- α-AlH3, pressure: 20 GPa: LDA mean atomic volume 5.9 Å³ per atom [observed: AlH3 (Pnnm) at ambient pressure: volume = 9.52 Å³/atom (293 K, diffraction)]
- B4N3P [#38]: PBEsol mean atomic volume 7.3 Å³ per atom
- TaW3Mo4Ru4Pt4 [Immm], -3% biaxial strain in the (001) plane: r2SCAN mean atomic volume 14.5 Å³ per atom
- InF [#225]: PBEsol mean atomic volume 19.9 Å³ per atom
- Si5CSn4 [#160], (11-20)-plane biaxial strain: +0.5%: PBEsol mean atomic volume 23.4 Å³ per atom
- Na4SrAs2 [#166]: PBEsol mean atomic volume 25.2 Å³ per atom
- NiAs-type IrSn [#194], (11-20)-plane biaxial strain: -1.5%: HSE06 mean atomic volume 19.1 Å³ per atom [observed: unstrained IrSn (P63/mmc): volume = 19.05 Å³/atom (diffraction)]
- Sn3HgZn3S7 [#160]: PET-OMat-S (machine-learned potential) mean atomic volume 26.6 Å³ per atom
- NiCu2In3 [#156]: r2SCAN mean atomic volume 18.6 Å³ per atom
- Sr2HfNiO6 [#123], (110)-plane biaxial strain: -0.75%: r2SCAN mean atomic volume 12.4 Å³ per atom
- In3GaAl2Sb6 [Cm], Cm order with 50% unlike pairs: PET-MAD-S 1.6 (machine-learned potential) mean atomic volume 32.0 Å³ per atom
- MgIn2Se2Te2 [#5]: PBEsol mean atomic volume 31.3 Å³ per atom
- CsAs4N3O6 [P6/mmm]: PBEsol mean atomic volume 17.6 Å³ per atom
- W3SSe5 [#8]: GFN1-xTB (tight binding) (remark: doubtful: it relaxed to a cell whose proportions differ from the given one's by over 8%) mean atomic volume 18.1 Å³ per atom
- BaLiSeF [#129]: r2SCAN-L mean atomic volume 21.3 Å³ per atom
- In4GaBN6 [#143]: AM05 mean atomic volume 13.0 Å³ per atom
- PtCo2Ni9 [#123], pressure: 4 GPa: MACE-MPA-0 (machine-learned potential) mean atomic volume 11.2 Å³ per atom
- Sr2Nb2O7 [#36]: r2SCAN mean atomic volume 13.9 Å³ per atom [observed: volume = 13.58 Å³/atom (diffraction)]
- CuGaP2Se6 [P-31c]: r2SCAN+D3(BJ) mean atomic volume 22.2 Å³ per atom
- ordered Hf0.5Zr0.5Fe2 [#216], uniaxial strain ∥ [001]: -2%: PET-OMat-S (machine-learned potential) mean atomic volume 14.1 Å³ per atom
- MnAu2Ga [#225]: PBEsol mean atomic volume 15.8 Å³ per atom
- PbGeSi [P-3m1], +2.4% biaxial strain in the (0001) plane: PET-MAD-S 1.6 (machine-learned potential) mean atomic volume 27.0 Å³ per atom
- ordered InP0.5As0.5 [#123]: PBEsol mean atomic volume 21.5 Å³ per atom
- MgIn2HfO6 [#148], uniaxial strain ∥ [1-100]: -0.5%: PBEsol mean atomic volume 12.3 Å³ per atom